DFT results

Within GGA-PBEsol, Ti$_2$Nb$_3$Ru$_5$ (P4/mmm) (5 GPa) is found to have a volume per atom of 14.6 Å^3/atom.
Within mBEEF, AuSbTe$_2$ (Amm2) is found to have a ΔH$_f$ of -0.12 eV per atom.
Ag$_2$CrO$_2$ (P-3m1) (up-up-down magnetic order) was studied in DFT-LDA, where its electronic DOS in a window of about ±0.4 eV centered on the Fermi energy equals 0.524 states/eV per atom, its electron spin polarization in an energy window around E$_F$ equals 16.73 % and its maximum local spin moment equals 2.071 Bohr magnetons.
Ag$_2$ClI (P3m1) was studied in GFN1-xTB (tight binding), where its Debye temperature from elastic constants equals 126.9 K.
Within r²SCAN, SrCoPdO$_6$ (P312) is found to have a volume per atom of 13.1 Å^3/atom.
RhPd$_4$Zn$_5$ (P4/mmm) was studied in MACE-MPA-0 (machine-learned potential) (remark: without LO-TO splitting), where its highest Γ-point phonon frequency equals 185 1/cm.
Within GGA-PBEsol, TiCo4Cu3 (I4/mmm) (at 9 GPa) is found to have an electronic DOS in a window of about ±0.2 eV centered on the Fermi energy of 1.192 states/eV per atom, an electron spin polarization in an energy window around E$_F$ of -54.34 % and a maximum local spin moment of 1.112 Bohr magnetons.
Within PET-MAD-S 1.6+D3(BJ) (machine-learned potential), C9H6FeO8 (P-1) (at 1 GPa) is found to have a volume per atom of 10.7 Å^3/atom. Experiment gives C9H6FeO8 (P-1) at ambient pressure a volume of 11.81 Å³/atom (100 K, diffraction).